We ran DFT (PBEsol) on Co3AgCu4In4 (space group P3m1, no. 156) and found that its density is 9.508 g/cm³, its mean distance to the nearest neighbour is 2.577 Å, its lattice constant a is 4.297 Å, its lattice constant c is 10.90 Å and its mean distance from the Co site to its first shell of neighbours is 2.795 Å.
When Y3SbO6 (space group R-3, no. 148) is calculated with DFT (PBEsol), the shear modulus (Hill average) is 54.51 GPa, the Young's modulus (Hill average) is 145.1 GPa, the elastic constant C11 is 222.2 GPa, the elastic constant C12 is 91.36 GPa and the elastic constant C13 is 114.9 GPa.
We ran DFT (PBEsol) on LaLuTa2N4O2 (space group Fmm2) and found that its mean electron effective mass is 0.43 m_e.
When Sr3Fe3Si2SbO14 (space group P321, no. 150) (spins parallel) is calculated with WC, the net magnetic moment is 0.65 μB/atom.
When C3H6N2S (space group P21/c, no. 14) is calculated with r²SCAN+D3(BJ) (remark: doubtful: the cells may differ in a second way, such as a distortion that only some of them made, so their differences needn't come from the stated change), the computed band gap is 3.92 eV.
We ran DFT (PBEsol) on CaInBr6 (space group Fm-3m, no. 225) and found that its Poisson's ratio (Hill average) is 0.375.
We ran r²SCAN+D3(BJ) on C2F6Hg2O6S2 (space group P-1, no. 2) and found that its lattice constant a is 5.102 Å, its lattice constant b is 5.189 Å, its lattice constant c is 9.984 Å, its density is 4.451 g/cm³, its mean distance to the nearest neighbour is 1.480 Å and its shortest distance from F to its first shell of neighbours is 1.326 Å.
When Ga4Al3P3Sb4 (space group R3m, no. 160) (+0.8% biaxial strain in the (0001) plane) is calculated with SevenNet-0 (machine-learned potential), the energy relative to the unstrained cell is 0.855 meV/atom and the mean in-plane stress, positive in tension is 0.655 GPa.
When ZnCdHg3S2Te3 (space group Pm, no. 6) (-1% biaxial strain in the (001) plane) is calculated with DFT (r2SCAN), the volume is 29.6 Å³/atom.
When Pb3SnMgTe5 (space group R3m, no. 160) (-1% uniaxial strain along [11-20]) is calculated with DFT (r2SCAN), the mean transverse strain is 0.311 %.
When Ba3PSb (space group Pmmn, no. 59) is calculated with DFT (PBEsol), the median energy of the optical transitions is 2.644 eV.
In the lab, Zr3N4 (I-43d) shows a volume of 10.94 Å³/atom (diffraction). We ran HSEsol+SOC on o-Zr3N4 and found that its volume is 12.0 Å³/atom.